Simulation summary

crystal	space group	case	method	calculated band-gap energy [eV]	experiment
ZnScGaZrN4	R3m	-	DFT-HSE06	2.34	-
Ba3Sr4La3Gd3NiTe12	P1, No. 1	-	DFT-HSE06	0.00	-
Ag4Fe2InAlO8	C2/m, No. 12	-	DFT-HSE06	2.27	-
Si3O6I	R-3m, No. 166	-	GW (G0W0 from HSE06)	5.32	-
γ-Sn3N4	-	-	r2SCANh	1.69	band gap = 1.6 eV (powder, soft X-ray absorption and emission spectroscopy)
ScGa3O6	Pna21, No. 33	-	DFT-r2SCAN	3.78	-
CdTh5Se4	Cmcm, No. 63	-	r2SCAN+rVV10	0.00	-
MnNiP	P-62m, No. 189	-	DFT-r2SCAN	0.00	-
CaCd2Cl6	Pnnm, No. 58	-	DFT-HSE06	4.71	-
Zn2Ga3MoO8	P4322, No. 95	-	DFT-HSE06	2.01	-
Th5Ir2H8O6	I4/mmm, No. 139	-	DFT-HSE06	0.00	-
(NO2)2Zr4(NO3)(PO4)2(OH)F10	P1, No. 1	-	DFT-HSE06	4.18	-
NbRuIn2Sn3	P-421m, No. 113	spin-paired calculation	DFT-r2SCAN	0.00	-
ScVMoO7	Pnma, No. 62	-	r2SCAN+rVV10	2.88	-
CaCd7Al4As4S8	R3m, No. 160	-	DFT-HSE06	2.06	-
YScMnNiIr	P21/c, No. 14	-	DFT-r2SCAN	0.00	-
LiZn2FeS4	Pmc21, No. 26	-	DFT-HSE06	0.79	-
Cr2Si5O12	P-1, No. 2	-	r2SCAN+U	2.81	-
Li2Mn2Te3	P-3m1, No. 164	-	DFT-HSE06	2.64	-
WTc2O6	P42/mnm, No. 136	-	r2SCAN+U	0.32	-
Be3WMo2N6	Cm, No. 8	-	DFT-HSE06	1.90	-
KNa3Cd2Bi2O	Immm, No. 71	-	r2SCAN+rVV10	0.00	-
Co2Ni6Cu2H5	R-3m, No. 166	-	DFT-r2SCAN	0.00	-
B3P3N8	P-4, No. 81	-	DFT-HSE06	2.93	-